Task: estimate the DFT (PBEsol) result for Ca3CuMnO5 in Imm2.
Answer: DOS within ~0.4 eV of EF 0.183 states/eV per atom, electron spin polarization in an energy window around EF -19.80 %, GH 68.27 GPa, Hill Young's modulus EH 172.3 GPa, highest phonon frequency at q = 0 for the cell used in the calculation 661.4 cm-1 and largest on-site spin moment 2.769 μ_B

Task: estimate the mBEEF result for Mo6TiV4Zr in C2/m.
Answer: DOS within ~0.4 eV of EF 1.033 states/eV per atom

Task: estimate the DFT (r2SCAN) result for Hf2P6Y3Zr in C2/m.
Answer: DOS within ~0.4 eV of EF 0.343 states/eV per atom, highest phonon frequency at q = 0 for the cell used in the calculation 352.7 cm-1 and formation energy referenced to the R-3m phases of YHfP2 and YZrP2 -0.392 meV atom⁻¹

Task: estimate the DFT (PBEsol) result for B2Mn in Cmmm (remark: not the ground state).
Answer: DOS within ~0.4 eV of EF 0.357 states/eV per atom, electron spin polarization in an energy window around EF -4.25 % and largest on-site spin moment 1.702 μ_B
In the lab, B2Mn (P6/mmm) shows an ordered moment of 2.6 μB (powder, for Mn, neutron diffraction).